{"formula": "MnZnSe2", "sg": "C2/m", "case": "-2% biaxial strain in the (001) plane", "xc": "PET-OMat-S (machine-learned potential)", "strain energy E_s [meV per atom]": 6.167, "mean in-plane normal stress in the tension-positive convention [GPa]": -2.502}
{"formula": "cubic perovskite PbSnO3", "xc": "LAK", "bulk modulus K [GPa]": 168}
{"formula": "ferruccite (NaBF4)", "sg": "Cmcm", "case": "+3.6% shear strain between [010] and [001]", "xc": "PBEsol", "static relative permittivity": 4.7}
{"formula": "MnSb2Se2Te2", "case": "sheet", "xc": "WC", "calculated band-gap energy [eV]": 0.19}
{"formula": "Be3ZnO3Se", "sg": "#6", "xc": "HSE06@PBE", "calculated band-gap energy [eV]": 1.29}
{"formula": "In3P2As", "sg": "#156", "xc": "PET-OMAD-S (machine-learned potential)", "remark": "without LO-TO splitting", "highest optical phonon frequency at Γ [1/cm]": 320}
{"formula": "TiO2", "sg": "#180", "case": "-4.5% biaxial strain in the (11-20) plane", "xc": "SevenNet-0 (machine-learned potential)", "strain energy E_s [meV per atom]": 19.00, "mean in-plane normal stress in the tension-positive convention [GPa]": -3.394}
{"formula": "TaMo", "sg": "Cmmm", "case": "on the lattice of WMo", "xc": "PBEsol", "density of states within about 0.2 eV of the Fermi energy [states/eV per atom]": 0.648, "mean Fermi velocity ⟨v_F⟩ [10⁵ m/s]": 7.141}
{"formula": "CuAu-type InGaP2", "case": "+1.5% uniaxial strain along [110], other dimensions held", "xc": "GFN1-xTB (tight binding)", "strain energy E_s [meV per atom]": 1.680, "axial stress under uniaxial loading (tensile positive) [GPa]": 1.497}
{"formula": "NaSbBr2Cl2", "sg": "#6", "case": "+2% biaxial strain in the (100) plane", "xc": "PBE+D3(BJ)", "calculated band-gap energy [eV]": 1.67}
{"formula": "ZrCoP", "sg": "#216", "xc": "LDA", "lowest zone-centre optic mode frequency (negative when imaginary) [1/cm]": 272.3}
{"formula": "Ni2SO6", "sg": "#136", "xc": "PBE+U", "magnetic moment [μ_B/atom]": 0.44}
{"formula": "CuGe2", "sg": "#69", "xc": "PET-OMat-S (machine-learned potential)", "cell volume per atom [Å^3/atom]": 16.3}
{"formula": "ScInAl4N6", "sg": "#8", "case": "+0.75% biaxial strain in the (010) plane", "xc": "PET-MAD-S 1.6 (machine-learned potential)", "strain energy E_s [meV per atom]": 1.299, "mean in-plane normal stress in the tension-positive convention [GPa]": 2.396}
{"formula": "MnAl2Te4", "sg": "#42", "case": "-0.8% biaxial strain in the (001) plane", "xc": "PBEsol", "cell volume per atom [Å^3/atom]": 29.9}
{"formula": "MoWS4", "sg": "#187", "case": "-0.8% biaxial strain in the (0001) plane", "xc": "GFN1-xTB (tight binding)", "remark": "doubtful: it relaxed to a cell whose proportions differ from the given one's by over 8%", "conduction-band effective mass [mₑ]": 0.90}
{"formula": "Ni2GeSi", "sg": "Pmc21", "xc": "PBEsol", "maximum first-shell Ni–neighbour separation r_max [Å]": 2.720}
{"formula": "HgZnF4", "sg": "#65", "xc": "HSE06@PBE", "calculated band-gap energy [eV]": 3.46}
{"formula": "Mg14SnSb", "sg": "#38", "xc": "LDA", "density of states within about 0.4 eV of the Fermi energy [states/eV per atom]": 0.408}
{"formula": "TaWS2Se2", "sg": "#187", "case": "+1.5% biaxial strain in the (0001) plane", "xc": "r²SCAN+D3(BJ)", "cell volume per atom [Å^3/atom]": 20.5}
{"formula": "KMgSb", "sg": "#129", "xc": "GLLB-SC", "remark": "doubtful", "directionally averaged hole effective mass (harmonic mean) [mₑ]": 0.596}
{"formula": "HgCd3S2Se2", "sg": "#25", "xc": "PBEsol", "elastic Debye temperature θ_D [K]": 183.8}
{"formula": "Ga2SeS", "sg": "P-6m2", "case": "-1% uniaxial strain along [1-100]", "xc": "optB88-vdW", "calculated E_g (direct) [eV]": 1.135}
{"formula": "Rb2NaBiF6", "sg": "#123", "xc": "PET-MAD-S 1.6 (machine-learned potential)", "cell volume per atom [Å^3/atom]": 18.8, "experiment": "Rb2NaBiF6 (Fm-3m): volume = 18.24 Å³/atom (diffraction)"}